{"formula": "Rb₂KMnF₆", "sg": "No. 139", "xc": "PBE+U", "largest spin moment on one atom [μB]": 3.810}
{"formula": "Ba₂SnZrO₆", "sg": "No. 123", "xc": "PBEsol", "remark": "without LO-TO splitting", "top optical phonon [cm-1]": 712}
{"formula": "AuCuHgI₄", "sg": "No. 16", "xc": "PBE", "energy of formation [eV/atom]": -0.30}
{"formula": "CSiO₄", "sg": "No. 216", "xc": "PBEsol", "remark": "doubtful", "hole mass (harmonic mean over directions) [m_e]": 1.417}
{"formula": "Ag₂CeAs₂", "sg": "No. 164", "xc": "PBE", "density [g/cm³]": 7.502, "mean distance to the nearest neighbour [Å]": 2.745, "lattice constant a [Å]": 4.351, "lattice constant c [Å]": 6.829, "mean distance from the Ag site to its 7 nearest neighbours [Å]": 2.869}
{"formula": "Pb₂SnTiO₆", "sg": "No. 38", "xc": "r²SCAN+rVV10", "remark": "doubtful", "hole mass (harmonic mean over directions) [m_e]": 0.719}
{"formula": "Mn₃CuF₈", "sg": "No. 10", "xc": "PBE+U", "net moment [μB/atom]": 0.33}
{"formula": "LuOs3B2", "sg": "P6/mmm", "case": "+1.6% biaxial strain in the (10-10) plane", "xc": "PBEsol", "density of states within about 0.2 eV of the Fermi level [states/eV per atom]": 0.527, "energy relative to the unstrained cell [meV/atom]": 9.135, "mean in-plane stress, positive in tension [GPa]": 6.854}
{"formula": "hexagonal sodium antimonide", "sg": "No. 194", "xc": "PET-OMat-S (machine-learned potential)", "volume [Å³/atom]": 29.9, "experimental value": "volume = 29.48 Å³/atom (diffraction)"}
{"formula": "TiTaAg₂", "sg": "No. 123", "xc": "PET-OMat-S (machine-learned potential)", "remark": "without LO-TO splitting", "top optical phonon [cm-1]": 205}
{"formula": "NbWTe4", "sg": "P-6m2", "xc": "PBE", "density of states within about 0.2 eV of the Fermi level [states/eV per atom]": 0.539}
{"formula": "Ba₃Si₆N₂O₁₂", "sg": "No. 147", "case": "-1% [11̄00] uniaxial strain", "xc": "PBEsol", "volume [Å³/atom]": 13.6}
{"formula": "hafnium monosilicide", "sg": "No. 65", "xc": "LDA", "volume [Å³/atom]": 16.6, "experimental value": "HfSi (Pnma): volume = 16.97 Å³/atom (diffraction)"}
{"formula": "Rb₂NiTe₂", "sg": "No. 71", "case": "-2% [010] uniaxial strain", "xc": "r²SCAN+rVV10", "volume [Å³/atom]": 32.7}
{"formula": "B1 magnesium telluride", "case": "(001)-plane biaxial strain: +1%", "xc": "PET-OMAD-S+D3(BJ) (machine-learned potential)", "energy relative to the unstrained cell [meV/atom]": 1.877, "mean in-plane stress, positive in tension [GPa]": 1.182}
{"formula": "ZrNiCu", "sg": "No. 189", "case": "-0.75% [11̄00] uniaxial strain", "xc": "LDA", "density of states within about 0.2 eV of the Fermi level [states/eV per atom]": 0.752}
{"formula": "CdZn₂Se₃", "sg": "No. 156", "xc": "PET-OMAD-S (machine-learned potential)", "shear modulus (Hill average) [GPa]": 22.40, "Young's modulus (Hill average) [GPa]": 59.43, "elastic constant C11 [GPa]": 90.44, "elastic constant C12 [GPa]": 40.07, "elastic constant C13 [GPa]": 37.00, "elastic constant C33 [GPa]": 105.5}
{"formula": "BeCdNCl", "sg": "No. 156", "case": "at 5 GPa", "xc": "PET-OMAD-S (machine-learned potential)", "lowest optical phonon at the zone centre (negative if imaginary) [cm⁻¹]": 89.97}
{"formula": "GeSi₂O₆", "sg": "No. 21", "case": "at 9 GPa", "xc": "PBEsol", "change in volume [%]": -7.479}
{"formula": "Sr₂MnFeO₆", "sg": "No. 123", "xc": "PW91", "density of states within about 0.2 eV of the Fermi level [states/eV per atom]": 0.213, "spin polarisation near the Fermi level [%]": 46.47, "largest spin moment on one atom [μB]": 3.076}
{"formula": "Al₃AsSb₂", "sg": "No. 156", "xc": "r²SCAN+D3(BJ)-ATM", "remark": "without LO-TO splitting", "top optical phonon [cm-1]": 367}
{"formula": "CrNbC₂", "sg": "No. 166", "xc": "SevenNet-0 (machine-learned potential)", "bulk modulus [GPa]": 248}
{"formula": "SnGe₂Si₃N₈", "sg": "No. 12", "xc": "PBEsol", "theoretical band gap [eV]": 1.23}
{"formula": "Be₃ZnO₄", "sg": "No. 38", "case": "+0.75% [010] uniaxial strain", "xc": "MACE-MPA-0 (machine-learned potential)", "lowest optical phonon at the zone centre (negative if imaginary) [cm⁻¹]": 108.5}